DFT results

trigonal Co5Al2Cu in P3m1; PBE; density of states within about 0.2 eV of the Fermi energy: 0.813 states/eV per atom; electron spin polarization in an energy window around EF: -44.56 %; maximum local spin moment: 1.634 Bohr magnetons
wurtzite InAs in P63mc, -3% biaxial strain in the (0001) plane; PET-OMat-S+D3(BJ) (machine-learned potential); atomic volume: 27 Å³ per atom; vs expt.: unstrained InAs (F-43m): volume 27.79 Å³/atom (diffraction)
rhombohedral ordered ZnS0.2Se0.8 in R3m, under biaxial strain of -0.5% in the (0001) plane; WC; atomic volume: 22 Å³ per atom
hexagonal DyFeCo4 in P-6m2, under biaxial strain of +0.5% in the (0001) plane; SevenNet-l3i5 (machine-learned potential); atomic volume: 14 Å³ per atom
CrP in P63/mmc; LDA; density of states within about 0.2 eV of the Fermi energy: 0.591 states/eV per atom
trigonal CdHgZnTe3 in P3m1; PET-OMat-S (machine-learned potential); elastic stiffness constant C44: 13.61 GPa; Poisson's ratio (Voigt–Reuss–Hill average): 0.314; polycrystalline longitudinal elastic wave velocity vl: 3.019 km/s; aggregate shear-wave velocity VS: 1.571 km/s; Debye temperature from elastic wave velocities: 161.2 K
KBiTe2 in R-3m; PBE; D_calc: 5.492 g cm⁻³; average nearest-neighbour interatomic distance: 3.283 Å; a: 4.596 Å; lattice parameter c: 24.96 Å; ⟨d⟩ from the K site to its 6 NNs: 3.576 Å
tetragonal BiInN2 in P4/mmm; PBE; elastic stiffness constant C13: 83.18 GPa; elastic stiffness constant C33: 236.9 GPa; elastic stiffness constant C44: 73.03 GPa; Poisson's ratio (Voigt–Reuss–Hill average): 0.271; polycrystalline longitudinal elastic wave velocity vl: 4.884 km/s; aggregate shear-wave velocity VS: 2.736 km/s
tetragonal CaPbHf2O6 in P4/mmm, cell parameters taken from CaPbTi2O6; r2SCAN (remark: doubtful); hole eff. mass (directional harmonic avg.): 1.584 mₑ
tetragonal Sr2TiSnO6 in P4/mmm; PBEsol; atomic volume: 13 Å³ per atom
CdZnSeTe in P3m1, -1% biaxial strain in the (0001) plane; HSE06; calculated bandgap energy: 0.4 eV
SnSi2C3 in P3m1, -1% biaxial strain in the (0001) plane; revTPSS; atomic volume: 12 Å³ per atom
monoclinic silver diphosphide in P2_1/c, under biaxial strain of -2% in the (001) plane; PBEsol; atomic volume: 18 Å³ per atom; vs expt.: unstrained AgP2 (P21/c): volume 18.76 Å³/atom (diffraction)
cubic YHg in Pm-3m; WC; E_form: -0.6 eV per atom
cubic Ba2ZrPbO6 in Fm-3m, under biaxial strain of +2% in the (111) plane; PBE; atomic volume: 16 Å³ per atom
Pt2IrNiSi4 in Pm, +3% uniaxial strain along [001], other dimensions held; LDA; density of states within about 0.2 eV of the Fermi energy: 0.277 states/eV per atom
monoclinic ordered Al1.5Ga0.5O3 in Cm, under biaxial strain of -3% in the (010) plane; PET-MAD-S 1.6 (machine-learned potential); lowest Γ-point phonon frequency excluding acoustic modes (imaginary reported as negative): 161.7 cm-1
CaCd2P2 in P-3m1, at 6 GPa; PBEsol; lowest Γ-point phonon frequency excluding acoustic modes (imaginary reported as negative): 88.78 cm-1
D03 triiron aluminide, at 5 gigapascals; WC (remark: doubtful: the average over energy may be far from the value at the Fermi level itself, and can even change the other way); density of states within about 0.2 eV of the Fermi energy: 0.930 states/eV per atom; electron spin polarization in an energy window around EF: -19.08 %
rhombohedral bismuth monotelluride in R-3m, under biaxial strain of +0.75% in the (0001) plane; PBEsol; atomic volume: 32 Å³ per atom; vs expt.: unstrained BiTe (P-3m1): volume 33.94 Å³/atom (diffraction)
Sr2HfGeO6 in Fm-3m; r2SCAN; atomic volume: 12 Å³ per atom
zinc-blende aluminum phosphide, ε_biax = +2.4% in the (110) plane, all other strains zero; GFN1-xTB (tight binding) (remark: without LO-TO splitting); highest Γ-point phonon frequency: 346 cm-1; vs expt.: unstrained AlP (zincblende, F-43m): zone-centre TO phonon 54.5 meV
rhombohedral NbMoN2 in R-3m; SevenNet-0 (machine-learned potential) (remark: doubtful: it relaxed to a cell whose proportions differ from the given one's by over 8%); atomic volume: 10 Å³ per atom
monoclinic Nb6AsP5 in Cm; PET-MAD-S 1.6 (machine-learned potential); atomic volume: 16 Å³ per atom
trigonal CoAuAl3 in P3m1, [0001] axis strained uniaxially by +1%; EAM (force field); strain energy per atom: 0.417 meV atom⁻¹; uniaxial stress (tension positive): 0.750 GPa
tetragonal BaSrBi in I4/mmm, under biaxial strain of -1% in the (001) plane; SevenNet-0 (machine-learned potential); atomic volume: 43 Å³ per atom
trigonal ordered Mg0.5Cd0.25Zn0.25O in P3m1, under biaxial strain of +2% in the (11-20) plane; PBEsol; a: 3.356 Å; lattice parameter c: 10.97 Å; D_calc: 4.603 g cm⁻³; average nearest-neighbour interatomic distance: 2.006 Å; shortest center-to-vertex distance in the O coordination polyhedron: 1.970 Å; longest center-to-vertex distance in the O coordination polyhedron: 2.220 Å
wurtzite indium nitride in P6_3mc, under biaxial strain of -1% in the (11-20) plane; PBEsol (remark: without LO-TO splitting); highest Γ-point phonon frequency: 568 cm-1; vs expt.: InN (F-43m): highest zone-centre phonon 457 cm⁻¹ (film, Raman scattering)
GaB7N8 in Imm2, at 1.5 GPa; r2SCAN+D3(BJ); longest center-to-vertex distance in the Ga coordination polyhedron: 1.653 Å; volume change: -3.747 %
orthorhombic Mn4Fe4CO in Pmmm; PBEsol; E_form: 0.0 eV per atom
rhombohedral ordered SnS1.25Se0.75 in R3m, under biaxial strain of -0.8% in the (0001) plane; HSE06@PBE; calculated direct gap Eg,dir: 1.147 eV; vs expt.: unstrained SnS1.25Se0.75 (alloy, P-3m1): optical gap 1.71 eV (300 K, piezoreflectance)
hexagonal YFe5 in P6/mmm; PBEsol; D_calc: 7.553 g cm⁻³; average nearest-neighbour interatomic distance: 2.476 Å; a: 4.903 Å; lattice parameter c: 3.887 Å; average first-shell bond length around the Fe site: 2.420 Å; vs expt.: a = 4.87, c = 4.06 Å (diffraction)